Calculated properties

| Formula | Space group | Case | observed | Functional | Remark | V/N [Å^3/atom] |
|---|---|---|---|---|---|---|
| RuO4 | I-42m | at 1.5 GPa | - | rVV10 | - | 14.1 |
| Ga₃V₂Ti | Cmmm, orthorhombic | uniaxial strain ε = -1.2% along [010] | - | r²SCAN+SOC | - | 14.2 |
| V₂ZrTiN₄ | P3m1, trigonal | - | - | r2SCAN | - | 11.5 |
| Hg₂Mg₄Te₃S₃ | P1, triclinic | - | - | r2SCAN | - | 28.7 |
| ZnPd₂Mg₆ | P3̄m1, trigonal | - | - | r²SCAN+SOC | - | 17.8 |
| Co₅AlTa₂ | C222, orthorhombic | - | - | EAM (force field) | - | 13.0 |
| CdLiCsSe₂ | I4̄m2, tetragonal | - | - | PBEsol | - | 27.4 |
| La3Y3Bi3Te2Se | Cm | at 1 GPa | - | PBEsol | - | 30.1 |
| α-Ti | - | - | volume = 17.66 Å³/atom (diffraction) | SevenNet-l3i5 (machine-learned potential) | - | 17.4 |
| AuAg₃Te₂ | R32, rhombohedral | - | AuAg3Te2 (I4132): volume = 23.37 Å³/atom (diffraction) | PBEsol | - | 27.8 |
| Li2CaO2 | P-3m1 | - | - | PBEsol | - | 10.4 |
| SrMg2InGa | Fmm2 | - | - | HSE06 | - | 26.3 |
| NiAs-type VS | - | - | volume = 14.21 Å³/atom (diffraction) | r2SCAN | - | 13.2 |
| CoAuTa | P6₃/mmc, hexagonal | - | - | MACE-MPA-0 (machine-learned potential) | - | 15.1 |
| CuZnSrGe₂ | I4̄m2, tetragonal | - | - | revTPSS | - | 18.3 |
| YAlPAs | R3m | - | - | r2SCAN | - | 26.8 |
| Nb₄GeC₂Sb | P6̄m2, hexagonal | - | - | OFR2 | - | 14.9 |
| Sc2Te | I4/mmm | +3% biaxial strain in the (001) plane | - | PBEsol | - | 22.7 |
| plattnerite (PbO₂) | - | biaxially strained by +1.5% in the (110) plane | unstrained PbO2 (P42/mnm): volume = 13.88 Å³/atom (diffraction) | SG4 | - | 14.6 |
| RuPSe | P21/c | +2.25% biaxial strain in the (001) plane | - | PBEsol | - | 16.6 |
| SnAu₄Ag | F4̄3m, cubic | - | - | HSE06 | - | 19.8 |
| YAu3P | I4mm | - | - | mBEEF | doubtful: it relaxed to a cell whose proportions differ from the given one's by over 8% | 19.1 |
| AlMg₂LiO₄ | I4̄2m, tetragonal | - | - | r2SCAN | - | 11.0 |
| Rb2VMnF6 | Fm-3m | - | - | PBEsol | - | 14.7 |
| SnCa₃Se₄ | P4/mmm, tetragonal | - | - | vdW-DF3-opt1 | - | 25.8 |
| Pt₆NbTi | P4/mmm, tetragonal | - | - | WC | - | 15.2 |
| HfTaSi | Fmmm | - | - | r2SCAN | - | 17.1 |
| SnAl₂Si₃O₁₁ | P1, triclinic | - | - | r²SCAN+rVV10 | - | 13.2 |
| Mn₂LaGe₂ | Fmmm, orthorhombic | - | - | HSE06 | - | 20.7 |
| InAgPdCo | Pmmm, orthorhombic | - | - | PBEsol | doubtful: it relaxed to a cell whose proportions differ from the given one's by over 8% | 15.3 |
| SrBa₂O₃ | Immm, orthorhombic | uniaxial strain ε = +1.5% along [010] | - | r2SCAN | - | 20.0 |
| W₃Ti₂ | R3̄m, rhombohedral | - | - | r2SCAN | - | 15.9 |